{"formula": "Sr₂Pd₃P₃", "sg": "#71", "xc": "r²SCAN", "volume [Å³/atom]": 19.1, "experiment": "Sr2Pd3P3 (Pmmm): volume 18.92 Å³/atom (diffraction)"}
{"formula": "Bi₇Si₈BO₂₈", "sg": "#5", "xc": "r²SCANh", "volume [Å³/atom]": 13.3}